First-principles data

- zinc-blende cadmium telluride: PET-OMat-S+D3(BJ) (machine-learned potential) average volume per atom 34.7 Å³ per atom [observed: volume = 34.01 Å³/atom (diffraction)]
- RhCuAl2 (P4/mmm, no. 123): GGA-PBE K0 153 GPa